Calculated properties

formula	symmetry	system	theory	remark	result	experiment
La$_{2}$ZnSiO$_{6}$	P4/mmm, no. 123	-	GGA-PBEsol	-	mass density 6.957 g/cm³; average distance from each atom to its closest neighbor 1.987 angstrom; lattice parameter along the a axis 3.819 angstrom; unit-cell parameter c 7.649 angstrom; Si-site bond length averaged over the 6 nearest neighbours 1.835 angstrom	-
MoSiC$_{2}$	P6$_{3}$mc, no. 186	at 6 GPa	GGA-PBE	-	atomic volume 11.4 A^3/atom	-
shandite-type Co$_{3}$InSnS$_{2}$	-	+3% biaxial strain in the (11-20) plane, other dimensions held	rev-vdW-DF2	-	E$_{strained}$ − E$_{unstrained}$ 19.27 meV per atom; average in-plane stress (tensile positive) 6.014 GPa	-
Ga$_{3}$PAs$_{2}$	Cc, no. 9	+2.25% biaxial strain in the (010) plane, other dimensions held	PET-OMat-S+D3(BJ) (machine-learned potential)	-	E$_{strained}$ − E$_{unstrained}$ 11.55 meV per atom; average in-plane stress (tensile positive) 3.546 GPa	-
ErCoCuB$_{2}$	I-4m2, no. 119	-	GGA-PBEsol	-	atomic volume 11.0 A^3/atom	-
HgGeO3	R32	at 3 GPa	GGA-PBEsol	doubtful	density of states within about 0.2 eV of the Fermi energy 0.034 states/eV per atom	-
CdSiCS	P3m1, no. 156	-	MACE-MPA-0 (machine-learned potential)	-	atomic volume 18.8 A^3/atom	-
BaAs2	P6/mmm	-	GGA-PBEsol	-	mass density 5.752 g/cm³; average distance from each atom to its closest neighbor 2.925 angstrom; lattice parameter along the a axis 4.574 angstrom; unit-cell parameter c 4.576 angstrom; As-site bond length averaged over the 3 nearest neighbours 2.641 angstrom	-
alpha-Fe	-	-	RPBE	-	density of states within about 0.2 eV of the Fermi energy 0.994 states/eV per atom; mean carrier speed at the Fermi energy 3.780 10⁵ m/s; spin polarization near the Fermi level 39.61 %; largest on-site spin moment 2.254 μB; intraband plasma frequency ω$_{p}$ (isotropic average) 6.495 eV; direction-averaged ρλ 5.650 10⁻¹⁶ Ω m²	ordered moment 2.18 μB (for Fe, net of 3d and 4s parts, neutron diffraction), plasma energy 4.1 eV
CdHgZn2S4	P3m1	+1.2% biaxial strain in the (0001) plane	GGA-PBEsol	without LO-TO splitting	highest phonon wavenumber at q = 0 (without LO–TO splitting) 328 cm⁻¹	-
CdZnW$_{2}$O$_{8}$	P2, no. 3	-	GGA-PBE	-	compression modulus 114 GPa	-
Hf$_{2}$Ti$_{2}$C$_{3}$N	R3m, no. 160	-	GGA-PBEsol	-	heat of formation -1.28 eV atom⁻¹	-
WMoS$_{4}$	P-6m2, no. 187	+3% uniaxial strain along [11-20]	HSE06@PBE	-	calculated band-gap energy 1.37 eV	unstrained WMoS4 (alloy, P63/mmc): band gap 1.4 eV (photoluminescence at ambient conditions)
SnGe$_{4}$S$_{5}$	I4/mmm, no. 139	-	GGA-PBE	-	calculated band-gap energy 0.00 eV	-
cubic perovskite CsCdCl$_{3}$	-	+3% biaxial strain in the (001) plane	GGA-PBEsol	-	lowest optical phonon frequency at Γ (imaginary shown as negative) 41.04 cm⁻¹; mean clamped-ion dielectric constant 3.535; n$_{avg}$ (long-wavelength limit, mean over directions) 1.880; extraordinary minus ordinary refractive index 0.004	unstrained CsCdCl3 (P63/mmc): refractive index 1.75 (at 589 nm, along c, grain immersion in white light)
In$_{2}$GaAlN$_{4}$	P3m1, no. 156	+1% biaxial strain in the (0001) plane, other dimensions held	HSE06@PBE	-	calculated direct gap E$_{g}$,dir 1.482 eV	-
ZrTa$_{2}$C$_{3}$	P-3m1, no. 164	+1.6% uniaxial strain along [0001]	PET-OMAD-S (machine-learned potential)	without LO-TO splitting	highest phonon wavenumber at q = 0 (without LO–TO splitting) 665 cm⁻¹	-
GeSiO$_{4}$	I-4, no. 82	+0.75% biaxial strain in the (001) plane	GGA-PBE	-	atomic volume 16.1 A^3/atom	-
TiVO$_{4}$	Cm, no. 8	-1.2% biaxial strain in the (010) plane	MACE-MPA-0 (machine-learned potential)	-	E$_{strained}$ − E$_{unstrained}$ 2.696 meV per atom; average in-plane stress (tensile positive) -2.993 GPa	-
Sc2CoHfGe3	Pnma	-	GGA-PBE	-	atomic volume 17.4 A^3/atom	-
TaRe$_{2}$	I4/mmm, no. 139	-	GGA-PBEsol	-	θ$_{D}$ from elastic constants 361.3 K	-
Sc$_{3}$HfRu$_{8}$	R3m, no. 160	-	PET-OMat-S (machine-learned potential)	-	Voigt–Reuss–Hill shear modulus 49.78 GPa; E$_{VRH}$ 137.9 GPa; second-order elastic constant C$_{11}$ 285.2 GPa; second-order elastic constant C$_{12}$ 165.2 GPa; second-order elastic constant C$_{13}$ 148.1 GPa; second-order elastic constant C$_{33}$ 302.6 GPa	-
V$_{2}$Mn$_{5}$SbO$_{12}$	C2/m, no. 12	-	PBE+U	-	lattice parameter along the a axis 10.75 angstrom; lattice constant b 7.597 angstrom; unit-cell parameter c 7.428 angstrom; interaxial angle β in the conventional cell 133.7 °	-
Li$_{2}$ClBr	P3m1, no. 156	-	optB88-vdW	-	atomic volume 22.7 A^3/atom	-
NaFeO$_{2}$	C2/m, no. 12	-	PET-OMat-S (machine-learned potential)	doubtful	atomic volume 11.0 A^3/atom	NaFeO2 (Pna21): volume 13.60 Å³/atom (diffraction)
MnZn$_{3}$	Pm-3m, no. 221	-	GGA-PBE	not the ground state	density of states within about 0.2 eV of the Fermi energy 0.546 states/eV per atom; mean carrier speed at the Fermi energy 4.840 10⁵ m/s; spin polarization near the Fermi level -16.18 %; largest on-site spin moment 2.659 μB; Voigt–Reuss–Hill shear modulus 48.79 GPa; E$_{VRH}$ 123.8 GPa	MnZn3 (α): ordered moment 2.5 μB (for Mn, neutron diffraction)
NaI	Fm-3m, no. 225	-	rev-vdW-DF2	-	atomic volume 33.6 A^3/atom	volume 33.90 Å³/atom (diffraction)
Hf$_{3}$ZrS$_{8}$	C2/m, no. 12	+3% uniaxial strain along [001]	HSE06@PBE	-	calculated band-gap energy 1.71 eV	-
4H-ZnS	-	-0.8% biaxial strain in the (10-10) plane	GGA-PBEsol	-	atomic volume 19.0 A^3/atom	unstrained ZnS (4-layer polytype, P63mc): volume 19.81 Å³/atom (diffraction)
ScAsO$_{4}$	I-4, no. 82	on the lattice of AlAsO4	GGA-PBE	-	average distance from each atom to its closest neighbor 1.753 angstrom; Sc-site bond length averaged over the 4 nearest neighbours 1.976 angstrom	-
Ni$_{2}$GaAs	Pmn2$_{1}$, no. 31	+2% uniaxial strain along [010]	r²SCAN	-	density of states within about 0.2 eV of the Fermi energy 0.362 states/eV per atom	-
ZrMoN2	P-6m2	-2% biaxial strain in the (10-10) plane	GGA-PBEsol	-	density of states within about 0.2 eV of the Fermi energy 0.561 states/eV per atom; E$_{strained}$ − E$_{unstrained}$ 14.63 meV per atom; average in-plane stress (tensile positive) -10.96 GPa	-